First-principles data

Formula; Space group; Case; Theory; Atomic volume [Å^3/atom]; lab value
tetragonal Mo1 O6 W1; #123; external pressure of 7.5 GPa; DFT-r2SCAN; 13.3; -
hexagonal iron monosilicide (FeSi); #191; -; DFT (LDA); 12.3; -
Ru2RhNi2Ga5; R-3m; +1% uniaxial strain along [0001]; DFT-PBEsol; 12.9; -
rhombohedral Ge1 In1 Te2; #166; -; DFT-r2SCAN; 28.3; -
hexagonal Cu6 In1 Pt1; #187; external pressure of 10 GPa; DFT-r2SCAN; 12.4; -
rutile-type zirconia; -; -; DFT-PBEsol; 12.7; ZrO2 (P21/c): volume = 11.70 Å³/atom (diffraction)
BaTiO3; Pm-3m; at 12 GPa; DFT (LDA); 11.6; BaTiO3 (Pm-3m) at ambient pressure: volume = 12.86 Å³/atom (diffraction)
monoclinic As3 Ge2 Hg2 P1; #5; (001) biaxial strain, ε = +0.5%; SG4; 24.4; -